Computed values

[r2SCAN+rVV10] As1 Ba1 Se3 (space group P21/c): volume = 30.1 Å3/atom
[r2SCAN+rVV10] Co1 S8 Sn2 Ta1 (space group Pm): volume = 20.7 Å3/atom
[GGA-PBE] Ba1 Ir3 Li2 (space group P6/mmm): volume = 17.9 Å3/atom
[r2SCAN+rVV10] Ag2ZrCl6 (space group R-3): volume = 24.0 Å3/atom
[r2SCAN meta-GGA] Li2 Mg1 Si1 (space group F-43m), spin-restricted: volume = 16.0 Å3/atom
[r2SCAN meta-GGA] As1 Eu1 F1 Zn1 (space group P4/nmm): volume = 18.6 Å3/atom
[r2SCAN meta-GGA] β-strontium cyanamide (space group R-3m): volume = 17.2 Å3/atom [lab value: volume = 17.12 Å³/atom (293 K, diffraction)]
[r2SCAN meta-GGA] Ti7N8 (space group Cmmm): volume = 10.0 Å3/atom
[r2SCAN meta-GGA] tetragonal erbium phosphate: volume = 11.6 Å3/atom [lab value: volume = 11.73 Å³/atom (diffraction)]
[r2SCAN meta-GGA] Pd2 Pt2 Te1 (space group Cmcm): volume = 19.0 Å3/atom
[r2SCAN+rVV10] SbTe3 (space group C2): volume = 32.6 Å3/atom
[r2SCAN+rVV10] Cd1 Hg2 S4 Zn1 (space group Pmm2): volume = 23.8 Å3/atom
[r2SCAN meta-GGA] N2 Os1 Re4 Ti1 (space group R-3m), spin-restricted: volume = 12.1 Å3/atom
[GGA-PBEsol] Ce1 O6 Th2 (space group P-3m1): volume = 13.9 Å3/atom
[r2SCAN+rVV10] Au1 Co1 O2 (space group R-3m): volume = 10.8 Å3/atom
[r2SCAN+rVV10] Na1 Pt3 Zr2 (space group Cmcm), spin-restricted: volume = 19.5 Å3/atom
[HSE06+D3] BiSb3O4F12 (space group P1): volume = 14.0 Å3/atom
[r2SCAN meta-GGA] RbIO3 (rubidium iodate) (space group R3m): volume = 18.7 Å3/atom [lab value: RbIO3 (Pm-3m): volume = 18.47 Å³/atom (diffraction)]
[r2SCAN meta-GGA] CaRu2B2 (space group Fddd): volume = 14.5 Å3/atom
[r2SCAN meta-GGA] B1 Ca2 H1 Pd6 (space group Fm-3m): volume = 14.6 Å3/atom
[r2SCAN+rVV10] Cl2 F5 Pb2 Tl1 (space group C2/m): volume = 17.9 Å3/atom
[GGA-PBE] Cs1 La1 P4 Ru4 (space group P4/mmm): volume = 20.6 Å3/atom
[r2SCAN+rVV10] H2 Nb2 Sn1 Ti1 (space group Ama2): volume = 12.9 Å3/atom
[r2SCAN meta-GGA] Ba2Rh3Pt (space group R-3m): volume = 20.5 Å3/atom